AgAsSe$_2$ in Cc
functional: r²SCAN+rVV10
atomic volume: 22.9 A^3/atom
experiment: AgAsSe2 (R-3m): volume 22.54 Å³/atom (diffraction)

NbBeB in Pmma
functional: r2SCAN meta-GGA
atomic volume: 10.1 A^3/atom

YCuSnS3 (yttrium copper tin sulfide) in Cmcm, No. 63
functional: r2SCAN meta-GGA
atomic volume: 21.2 A^3/atom

BaPb$_2$As$_2$ in P$\bar{3}$m1
functional: r²SCAN+rVV10
atomic volume: 32.6 A^3/atom

inverse Heusler Fe$_2$RuSi
functional: r2SCAN meta-GGA
atomic volume: 12.0 A^3/atom

RbAg2CuTe2 in C2/m
functional: r²SCAN+rVV10
atomic volume: 26.6 A^3/atom

Hg2S2O7 in C2/c
functional: r²SCAN+rVV10
atomic volume: 14.9 A^3/atom

LiMg2Tl5 in P4/mmm
functional: r2SCAN meta-GGA
atomic volume: 24.9 A^3/atom

CaTh$_2$N$_2$Se$_2$ in R$\bar{3}$m
functional: r2SCAN meta-GGA
atomic volume: 21.8 A^3/atom

Hf$_3$SbTe$_3$ in P6$_3$/m
functional: GGA-PBEsol
atomic volume: 28.6 A^3/atom

MgCo2P2 in I4/mmm
functional: r2SCAN meta-GGA
atomic volume: 12.7 A^3/atom

Sr$_2$(BH$_4$)I$_3$ in P3m1
functional: r2SCAN meta-GGA
atomic volume: 26.0 A^3/atom

HfTaZn$_4$ in P$\bar{6}$m2
functional: r2SCAN meta-GGA
atomic volume: 15.3 A^3/atom

LuGa3 in Pm-3m
functional: r2SCAN meta-GGA
atomic volume: 18.0 A^3/atom
experiment: volume 18.11 Å³/atom (diffraction)

Li$_2$PtN in P6/mmm
functional: r²SCAN+rVV10
atomic volume: 12.0 A^3/atom

Th$_2$BeAlSi$_2$ in P$\bar{6}$m2
functional: r2SCAN meta-GGA
atomic volume: 20.5 A^3/atom

Zn2GaTe3I in Cm
functional: r2SCAN meta-GGA
atomic volume: 31.6 A^3/atom

CsAlTe$_2$ in I4/mcm
functional: r²SCAN+rVV10
atomic volume: 36.5 A^3/atom

Rb$_2$AgPdCl$_5$ in P4/mmm
functional: r2SCAN meta-GGA
atomic volume: 28.6 A^3/atom

RbClF$_2$ in R$\bar{3}$m
functional: r2SCAN meta-GGA
atomic volume: 25.8 A^3/atom

zirconium tritelluride (ZrTe$_3$) in P2$_1$/m
functional: r²SCAN+rVV10
atomic volume: 29.5 A^3/atom
experiment: volume 28.95 Å³/atom (293 K, diffraction)

cristobalite-like GeSe2 in I-42d
functional: r²SCAN+rVV10
atomic volume: 27.0 A^3/atom

Ti$_3$PtN in I4/mcm
functional: GGA-PBE
atomic volume: 13.8 A^3/atom

LaBr$_4$O$_2$(ClO$_2$) in P1
functional: r²SCAN+rVV10
atomic volume: 21.2 A^3/atom

L12 NaPb$_3$
functional: r2SCAN meta-GGA
atomic volume: 29.4 A^3/atom
experiment: volume 29.13 Å³/atom (diffraction)

LaRuPO in P4/nmm
functional: r2SCAN meta-GGA
atomic volume: 17.4 A^3/atom

TlBa$_2$NbO$_6$ in R$\bar{3}$
functional: HSE06 hybrid DFT
atomic volume: 14.8 A^3/atom

Cs$_2$PoSeS in Imm2
functional: r2SCAN meta-GGA
atomic volume: 37.1 A^3/atom

BiCl3 in Immm
functional: r²SCAN+D4
atomic volume: 30.2 A^3/atom
experiment: BiCl3 (Pna21): volume 27.58 Å³/atom (diffraction)

chalcopyrite-type NaPN$_2$
functional: HSE06 hybrid DFT
atomic volume: 10.7 A^3/atom
experiment: volume 10.78 Å³/atom (diffraction)

SrZrPt in F$\bar{4}$3m
functional: r2SCAN meta-GGA
atomic volume: 26.9 A^3/atom

Ge$_7$Se$_6$Br$_2$ in R3m
functional: r²SCAN+rVV10
atomic volume: 26.4 A^3/atom